- Sc2InGaN4 [P2/m]: PET-OMAD-S+D3(BJ) (machine-learned potential) volume 10.9 Å³/atom
- In4Sb3Bi [P-43m], +3% biaxial strain in the (001) plane: r²SCAN total energy per atom referenced to zero strain 10.38 meV per atom, half-trace of the in-plane stress tensor (compression negative) 1.541 GPa
- SnAuNiPd [I-4m2]: mBEEF average DOS within approximately ±0.2 eV of the Fermi level 0.525 states/eV per atom, mean magnitude of the group velocity on the Fermi surface 6.604 10⁵ m/s
- CdPb4S3Se2 [I4mm]: PBEsol (remark: without LO-TO splitting) highest phonon wavenumber at q = 0 (without LO–TO splitting) 210 cm⁻¹
- AlGaInN3 [P3m1], -3% biaxial strain in the (11-20) plane, other dimensions held: PBEsol calculated energy band gap 0.95 eV
- ZnBAlS4 [I-4]: PBEsol formation energy from the elements -0.78 eV per atom
- InB4P5 [R3m]: r²SCAN (remark: without LO-TO splitting) highest phonon wavenumber at q = 0 (without LO–TO splitting) 785 cm⁻¹
- AuPtCa2N [P4/mmm]: OFR2 volume 18.9 Å³/atom
- 2H-SnS2 [P-3m1], -2% uniaxial strain along [1-100]: PET-OMAD-S+D3(BJ) (machine-learned potential) direction-averaged lattice contribution to the thermal conductivity at 300 K 10.55 W m-1 K-1, phonon thermal conductivity perpendicular to the c-axis at 300 K 14.40 W m-1 K-1, c-axis lattice thermal conductivity at 300 K 2.860 W m-1 K-1, mean κ_lat of the monoisotopic crystal at T = 300 K 10.85 W m-1 K-1; vs measured: SnS2 (P-3m1): thermal conductivity = 3.45 W/(m K) (nanostructure, 16 nm, in the basal plane, 295 K, microfabricated thermoelectric measurement platform)
- Ga2IrRuY [I-4m2]: PBEsol single-crystal elastic constant C33 184.8 GPa, single-crystal elastic constant C44 21.84 GPa, orientationally averaged unscreened plasma frequency 2.733 eV, ħω_p,ab 2.908 eV, free-carrier plasma energy in the c direction 2.344 eV, ρ_0λ averaged over transport directions 26.02 10⁻¹⁶ Ω m²
- Nb2W3Ta4 [P-3m1]: SevenNet-0 (machine-learned potential) Hill shear modulus 33.75 GPa, E_Hill 96.58 GPa, single-crystal elastic constant C11 281.8 GPa, single-crystal elastic constant C12 215.2 GPa, single-crystal elastic constant C13 204.9 GPa, single-crystal elastic constant C33 285.8 GPa
- GaAlIn2As2Sb2 [Pm], +3% biaxial strain in the (001) plane: PBEsol lowest optical phonon frequency at Γ (imaginary shown as negative) 41.80 cm⁻¹
- Na2O [Fm-3m]: HSE06@PBE calculated energy band gap 3.48 eV
- Hg2Mg2S2SeTe [Cm]: HSE06 volume 27.5 Å³/atom
- layered CoLiO2, +3.6% uniaxial strain along [1-100]: PET-MAD-S 1.6+D3(BJ) (machine-learned potential) volume 8.0 Å³/atom; vs measured: unstrained CoLiO2 (R-3m): volume = 8.04 Å³/atom (298 K, diffraction)
- AlMo3Nb3Ta [R3]: PET-OMAD-S (machine-learned potential) single-crystal elastic constant C44 86.27 GPa, Poisson's ratio ν_H in the Hill approximation 0.321, polycrystalline longitudinal sound velocity 5.414 km/s, aggregate shear-wave velocity V_S 2.781 km/s, elastic Debye temperature θ_D 364.2 K
- AgTlTe [Pnma]: r²SCAN unit cell dimension a 8.782 Å, cell length b 4.913 Å, c-axis lattice parameter 7.928 Å, volumetric mass density 8.541 g/cc, mean distance to the closest neighbouring atom 2.999 Å, minimum pair distance r_min around Ag sites 2.815 Å; vs measured: a = 8.775, b = 4.867, c = 7.763 Å (diffraction, on the paper's own axes)
- Zn2Ag2Sr [I4/mmm]: WC (remark: without LO-TO splitting) highest phonon wavenumber at q = 0 (without LO–TO splitting) 191 cm⁻¹
- BiCdSrF [P4/nmm]: DSH calculated smallest valence-to-conduction band gap at the same k-point 1.095 eV
- HfSc2O2 [Immm], on the lattice of Sc2HfN2: PBEsol (remark: without LO-TO splitting) highest phonon wavenumber at q = 0 (without LO–TO splitting) 440 cm⁻¹
- In2SrBa2 [P-3m1]: LDA formation energy from the elements -0.36 eV per atom
- CsHS [I4/m]: r²SCAN+D3(BJ) volume 25.5 Å³/atom
- wurtz-stannite Cu2MgSiSe4, +6.75% shear strain between [010] and [100]: r²SCAN (remark: doubtful) mean clamped-ion dielectric constant 7.098, directionally averaged long-wavelength refractive index 2.664
- MnPt [Pm-3m], on the lattice of NiMn: rSCAN average DOS within approximately ±0.2 eV of the Fermi level 0.449 states/eV per atom, mean magnitude of the group velocity on the Fermi surface 6.932 10⁵ m/s, spin polarization near E_F -45.15 %, highest spin moment of any atom 3.913 μB; vs measured: unstrained MnPt (ordered): ordered moment = 4.3 μB (for Mn, neutron diffraction)
- Li2Nb2Se3S [P3m1], -3% uniaxial strain along [11-20]: HSE06 unit cell dimension a 3.442 Å, c-axis lattice parameter 13.49 Å, volumetric mass density 5.727 g/cc, mean distance to the closest neighbouring atom 2.555 Å, shortest Nb–neighbor distance in the first coordination shell 2.489 Å, first-shell Nb bond distance (max.) 2.607 Å
- GaAgTe2 [R3m]: PBEsol average DOS within approximately ±0.2 eV of the Fermi level 0.253 states/eV per atom, mean magnitude of the group velocity on the Fermi surface 3.607 10⁵ m/s
- AgCu3 [P-6m2]: HISS calculated energy band gap 0.00 eV
- SiO2 [P21/c], -2.4% biaxial strain in the (001) plane, other dimensions held: HSE06+BSE exciton binding energy (lowest direct state) 1.220 eV, n(589 nm) with excitonic effects 1.563; vs measured: unstrained SiO2 (cristobalite): refractive index = 1.487 (at 589 nm); unstrained SiO2 (α-quartz, P3121): exciton binding energy = 0.6 eV (single crystal, approximate, absorption edge minus first exciton peak)
- AlScLa2O6 [P-6m2]: r²SCAN+D3(BJ)-ATM lowest optical phonon frequency at Γ (imaginary shown as negative) -71.31 cm⁻¹, mean clamped-ion dielectric constant 3.555, directionally averaged long-wavelength refractive index 1.885
- AlCu2Ti [Fm-3m], +0.8% biaxial strain in the (001) plane: HISS calculated energy band gap 0.00 eV
- Zn2In7 [P-31m]: HSE06 calculated energy band gap 0.00 eV
- HfTaMo2 [P4/mmm]: PBEsol bulk elastic modulus 200 GPa